DFT results

Formula; Symmetry; System; Theory; Remark; Result; experiment
GaIn3N4; P3m1; +1.2% biaxial strain in the (10-10) plane; PBE; -; "energy relative to the unstrained cell 3.055 meV/atom; mean in-plane stress, positive in tension 2.745 GPa"; -
WSeTe; -; 2D sheet; HSE06; doubtful; electron affinity 3.67 eV; -
PtCu2; C2/m; on the lattice of PtNi2; PBE; -; "mean distance to the nearest neighbour 2.530 Å; mean distance from the Cu site to its 12 nearest neighbours 2.606 Å"; -
LiMn4O8; R-3m; +1% uniaxial strain along [0001]; PBEsol; -; volume 10.7 Å³/atom; unstrained LiMn4O8 (P213): volume = 10.42 Å³/atom (293 K, diffraction)